First-principles data

When Pb4HgS5 (I4) is calculated with MACE-MPA-0 (machine-learned potential), the volume is 26.3 Å³ per atom.

We ran HSE06 hybrid DFT on Rb2IBrF2 (Cmcm) and found that its mean distance from I to its 2 nearest neighbours is 2.479 Å.

When PbYO₂Cl (I4mm, no. 107) is calculated with DFT (PBEsol), the shear modulus (Hill average) is 16.62 GPa, the Young's modulus (Hill average) is 43.65 GPa, the elastic constant C11 is 120.6 GPa, the elastic constant C12 is 51.98 GPa and the elastic constant C13 is 19.95 GPa.

We ran HSE06 hybrid DFT on h-magnesium monoxide and found that its calculated smallest direct gap is 5.073 eV. In experiments on MgO (Fm-3m), the band gap is 7.77 eV (reflectance).

We ran DFT (PBEsol) on ordered AuSn₀.₂₅Ge₀.₇₅As (P1, no. 1) and found that its bulk modulus is 69 GPa.

When ordered Rb₀.₅K₀.₅TlBr₂ (P2/m, no. 10) is calculated with DFT (PBEsol), the mean electronic relative permittivity is 3.560 and the long-wavelength refractive index (mean over directions) is 1.887.

We ran r2SCAN meta-GGA on cubic trivanadium silicide and found that its lowest optical phonon at the zone centre (negative if imaginary) is 86.56 cm⁻¹.

We ran HSE06 hybrid DFT on MgCr2O5 (Cmcm) and found that its density of states within about 0.4 eV of the Fermi level is 0.113 states/eV per atom, its spin polarisation near the Fermi level is 100 % and its largest spin moment on one atom is 1.782 μB.

We ran AM05 on Ni2B (I4/mcm) (at 4.5 GPa) and found that its density of states within about 0.2 eV of the Fermi level is 0.601 states/eV per atom.

We ran DFT (PBEsol) on Ga₂MgSe₃Te (P1, no. 1) (+0.75% uniaxial strain along [010]) and found that its lowest optical phonon at the zone centre (negative if imaginary) is 65.39 cm⁻¹, its mean electronic relative permittivity is 7.471 and its long-wavelength refractive index (mean over directions) is 2.733.

When B₃AlP₃As (Pmm2, no. 25) is calculated with GFN1-xTB (tight binding), the volume is 14.3 Å³ per atom.

When Au₂MgCaSi (I4̄m2, no. 119) (on the lattice of CaMgAu2Al) is calculated with HSE06 hybrid DFT, the calculated band gap is 0.00 eV.

We ran r2SCAN meta-GGA on Ga₂TiMg (P4/mmm, no. 123) (on the lattice of MgZrGa2) and found that its mean distance to the nearest neighbour is 2.908 Å and its mean distance from the Ti site to its 12 nearest neighbours is 2.934 Å.

When Ga₂Se₅ (I4/m, no. 87) is calculated with DFT (PBEsol), the static permittivity is 21.9.

We ran HSE06 hybrid DFT on CaCo3SnGe (P-6m2) and found that its density of states within about 0.2 eV of the Fermi level is 0.407 states/eV per atom, its shear modulus (Hill average) is 70.15 GPa, its Young's modulus (Hill average) is 176.4 GPa, its elastic constant C11 is 178.3 GPa, its elastic constant C12 is 59.15 GPa and its elastic constant C13 is 97.67 GPa.

When In₄AgNi (P4/mmm, no. 123) is calculated with HSE06 hybrid DFT (remark: without LO-TO splitting), the top optical phonon is 182 cm⁻¹.